{"formula": "hexagonal ZrSiC₂", "sg": "No. 186", "xc": "PET-MAD-S 1.6 (machine-learned potential)", "volume [Å³/atom]": 13.4}
{"formula": "tetragonal Ta₄N₅", "sg": "No. 87", "xc": "r2SCAN", "volume [Å³/atom]": 11.2}
{"formula": "tetragonal TaTiMo₁₀", "sg": "No. 139", "xc": "PBE", "volume [Å³/atom]": 16.0}
{"formula": "geikielite (magnesium titanate)", "xc": "rev-vdW-DF2", "volume [Å³/atom]": 10.3, "experiment": "volume = 10.26 Å³/atom (diffraction)"}
{"formula": "HfZrGeSiO8", "sg": "I-4", "xc": "MACE-MPA-0 (machine-learned potential)", "volume [Å³/atom]": 10.4}
{"formula": "tetragonal Ru₂Rh₄CoPtAl₈", "sg": "No. 107", "xc": "PBEsol", "volume [Å³/atom]": 13.1}
{"formula": "monoclinic Cd₂ZnCl₆", "sg": "No. 12", "xc": "PBE+D3(BJ)", "volume [Å³/atom]": 23.8}
{"formula": "TiVSi4", "sg": "F222", "xc": "PBE", "volume [Å³/atom]": 13.4}
{"formula": "orthorhombic K₃B₂Ta₂NbO₁₂", "sg": "No. 38", "xc": "r2SCAN", "volume [Å³/atom]": 13.2}
{"formula": "Cr3S4-type FeTi2S4", "sg": "C2/m", "xc": "PBE", "volume [Å³/atom]": 16.3}
{"formula": "RuO2", "sg": "P42/mnm", "xc": "PBE", "volume [Å³/atom]": 10.7, "experiment": "volume = 10.46 Å³/atom (diffraction)"}
{"formula": "trigonal Cd₃Hg₃S₃Te₂Se", "sg": "No. 157", "xc": "r2SCAN", "volume [Å³/atom]": 29.3}
{"formula": "hexagonal ordered Ba₀.₅Sr₁.₅H₃NSe₆", "sg": "No. 174", "xc": "r2SCAN", "volume [Å³/atom]": 22.7}
{"formula": "Ag6AsPS8", "sg": "Pm", "xc": "MACE-MPA-0 (machine-learned potential)", "volume [Å³/atom]": 22.8}
{"formula": "monoclinic Ag₂CeYSe₄", "sg": "No. 12", "xc": "PET-OMat-S (machine-learned potential)", "volume [Å³/atom]": 25.0}
{"formula": "hexagonal NaSnN", "sg": "No. 186", "xc": "MACE-MPA-0+D3(BJ) (machine-learned potential)", "volume [Å³/atom]": 17.2, "experiment": "volume = 17.44 Å³/atom (220 K, diffraction)"}
{"formula": "zinc blende aluminum phosphide", "xc": "PBE", "volume [Å³/atom]": 20.9}
{"formula": "cubic Sc₆In₂CN", "sg": "No. 225", "xc": "LDA", "volume [Å³/atom]": 17.2}
{"formula": "triclinic scandium tantalate", "sg": "No. 2", "xc": "r2SCAN", "volume [Å³/atom]": 11.0}
{"formula": "MgMnRh4O8", "sg": "F-43m", "xc": "MACE-MPA-0 (machine-learned potential)", "volume [Å³/atom]": 11.7}
{"formula": "monoclinic ordered Zr₀.₅Ti₀.₅Ge₀.₅Si₁.₅", "sg": "No. 5", "xc": "SevenNet-l3i5 (machine-learned potential)", "volume [Å³/atom]": 15.8}
{"formula": "cuprite-type silver oxide", "xc": "PBEsol", "volume [Å³/atom]": 17.3, "experiment": "volume = 17.50 Å³/atom (diffraction)"}
{"formula": "tetragonal V₂Fe₂BiAs", "sg": "No. 115", "xc": "AM05", "volume [Å³/atom]": 15.0}
{"formula": "TiSn2S6", "sg": "C2/m", "xc": "PET-OMat-S+D3(BJ) (machine-learned potential)", "volume [Å³/atom]": 21.3}
{"formula": "orthorhombic IrGe", "sg": "No. 62", "xc": "r2SCAN", "volume [Å³/atom]": 15.7, "experiment": "volume = 15.37 Å³/atom (diffraction)"}
{"formula": "cubic Zr₃InN₄", "sg": "No. 221", "xc": "PBE", "volume [Å³/atom]": 12.5}
{"formula": "TiW", "sg": "P21/m", "xc": "EAM (force field)", "volume [Å³/atom]": 16.9}
{"formula": "hexagonal PdNiSi", "sg": "No. 189", "xc": "PET-OMat-S (machine-learned potential)", "volume [Å³/atom]": 12.7}
{"formula": "orthorhombic MnP", "sg": "Pnma", "xc": "PBE", "volume [Å³/atom]": 12.1, "experiment": "volume = 12.34 Å³/atom (diffraction)"}
{"formula": "trigonal Zn₃Si₂GeP₆", "sg": "No. 157", "xc": "r2SCAN", "volume [Å³/atom]": 19.4}
{"formula": "cubic PbGe", "sg": "No. 216", "xc": "PBE", "volume [Å³/atom]": 33.2}
{"formula": "cubic perovskite strontium titanate", "xc": "PW91", "volume [Å³/atom]": 12.2, "experiment": "volume = 11.91 Å³/atom (diffraction)"}